Simulation summary

SevenNet-l3i5 (machine-learned potential) run on cubic LaAlO3 in Pm-3m finished: ΔH_f = -3.31 eV atom⁻¹ [observed: La2Al2O6 (R-3c): formation enthalpy = -3588 kJ/mol (298 K)]
TPSS run on Zr2TaNbN4 in P2_1/m, #11, 2 + 2 superlattice (remark: doubtful: it includes the strain energy of another functional's geometry) finished: ΔH_f = -1.44 eV atom⁻¹
SCAN run on LiAgF in C2/m, #12, 2 + 2 superlattice (remark: doubtful: it includes the strain energy of another functional's geometry) finished: ΔH_f = -1.77 eV atom⁻¹
PET-OMat-S (machine-learned potential) run on MnFeCo2Pt2Ni2 in P4mm, #99, 1 + 1 superlattice finished: ΔH_f = -0.13 eV atom⁻¹
DFT (PBE) run on TaNbN2 in Imm2, #44, 3 + 3 superlattice finished: computed E_g = 0.44 eV
DFT (PBE) run on MgVAsP in P-6m2, #187, 2 + 2 superlattice finished: ΔH_f = -0.43 eV atom⁻¹
PET-MAD-S 1.6 (machine-learned potential) run on AlAg in Pmma, 1 + 1 superlattice finished: cell volume per atom = 16.4 Å³ per atom [observed: AlAg (R-3m): volume = 17.18 Å³/atom (diffraction)]
rev-vdW-DF2 run on TiReS2Te2 in P3m1, #156 finished: ΔH_f = -0.53 eV atom⁻¹
EAM (force field) run on CoNiCu in P3m1, #156 finished: cell volume per atom = 11.3 Å³ per atom
SevenNet-l3i5+D3(BJ) (machine-learned potential) run on RbAgY2F8 in P2_1/m, #11, 2 + 2 superlattice finished: cell volume per atom = 16.1 Å³ per atom
HSEsol run on InAlP2 in Pmc21 finished: computed E_g = 2.13 eV [observed: Al0.5In0.5P (alloy, F-43m): smallest direct gap = 2.69 eV (film, 5 K)]
rSCAN run on LiCuSb in P6_3mc, #186 finished: ΔH_f = -0.30 eV atom⁻¹